Calculated properties

formula, symmetry, case, theory, remark, result, measured
tetragonal NbAgSi2, P4/nmm, -, PET-OMAD-S (machine-learned potential), -, VRH shear modulus G 67.09 GPa; E_Hill 175.1 GPa; elastic constant C11 226.9 GPa; elastic constant C12 165.9 GPa; elastic constant C13 96.84 GPa; elastic constant C33 197.3 GPa, -
orthorhombic NbAg, Cmmm, -, MACE-MPA-0 (machine-learned potential), doubtful: it relaxed to a cell whose proportions differ from the given one's by over 8%, VRH shear modulus G 36.80 GPa; E_Hill 101.5 GPa, -
α-GaN, -, -, GGA-PBE, -, VRH shear modulus G 104.5 GPa; E_Hill 260.3 GPa; elastic constant C11 323.1 GPa; elastic constant C12 111.2 GPa; elastic constant C13 77.90 GPa, "shear modulus 121 GPa (hexagonal, Voigt average of measured single-crystal stiffnesses), Young's modulus 320 GPa, C11 374 GPa (wurtzite), C12 145 GPa (wurtzite, single crystal, bulk), C13 110 GPa (wurtzite, 298 K)"
rhombohedral AlBNAs, R3m, -, PET-MAD-S 1.6 (machine-learned potential), -, VRH shear modulus G 107.8 GPa; E_Hill 258.6 GPa; elastic constant C11 319.6 GPa; elastic constant C12 56.95 GPa; elastic constant C13 48.75 GPa; elastic constant C33 345.6 GPa, -
cuprite (Cu2O), -, -, GGA-PBEsol, -, VRH shear modulus G 5.66 GPa; E_Hill 16.73 GPa; elastic constant C11 139.9 GPa; elastic constant C12 125.0 GPa; elastic constant C44 4.70 GPa, "shear modulus 10.35 GPa (Cu2O type, Hill average from single-crystal elastic constants, ultrasonic pulse), Young's modulus 30.1 GPa, C11 121 GPa (cuprite, simple cubic, quoted earlier experiment), C12 105 GPa, C44 10.9 GPa (4 K, ultrasonic pulse echo)"
rhombohedral Y2ScInN4, R3m, -, PET-OMat-S (machine-learned potential), -, VRH shear modulus G 93.96 GPa; E_Hill 236.1 GPa; elastic constant C11 310.8 GPa; elastic constant C12 99.33 GPa; elastic constant C13 81.54 GPa; elastic constant C33 308.6 GPa, -
tetragonal Rb2Mg2SbBi, P4mm, -, PET-OMat-S (machine-learned potential), -, VRH shear modulus G 11.96 GPa; E_Hill 29.50 GPa; elastic constant C11 42.77 GPa; elastic constant C12 8.84 GPa; elastic constant C13 10.61 GPa; elastic constant C33 24.61 GPa, -
Ga4Sb3P, P-43m, -, WC, -, VRH shear modulus G 33.13 GPa; E_Hill 82.87 GPa; elastic constant C11 87.02 GPa; elastic constant C12 39.50 GPa; elastic constant C44 41.41 GPa; Hill-averaged Poisson ratio 0.250, -
monoclinic GdGa3O6, Cm, -, MACE-MPA-0 (machine-learned potential), -, VRH shear modulus G 40.45 GPa; E_Hill 109.5 GPa; Hill-averaged Poisson ratio 0.353; aggregate compressional wave velocity V_P 5.405 km/s; polycrystalline shear wave velocity 2.574 km/s; Debye temperature from elastic constants 370.6 K, -
cubic InSb, F-43m, on the lattice of GaSb, GGA-PBEsol, -, VRH shear modulus G 16.72 GPa; E_Hill 47.53 GPa; elastic constant C11 113.4 GPa; elastic constant C12 93.58 GPa; elastic constant C44 23.75 GPa, "unstrained InSb (zincblende, F-43m): shear modulus 24.2 GPa (isotropic polycrystal average), Young's modulus 61.9 GPa (isotropic polycrystal average)"
Hf2S3Se, P3m1, -, LDA, -, VRH shear modulus G 32.72 GPa; E_Hill 79.38 GPa; elastic constant C11 151.9 GPa; elastic constant C12 30.26 GPa; elastic constant C13 11.87 GPa, -
DyFePt4, P-6m2, -, PET-OMat-S (machine-learned potential), -, VRH shear modulus G 53.56 GPa; E_Hill 144.8 GPa; elastic constant C11 233.9 GPa; elastic constant C12 116.3 GPa; elastic constant C13 117.9 GPa; elastic constant C33 303.4 GPa, -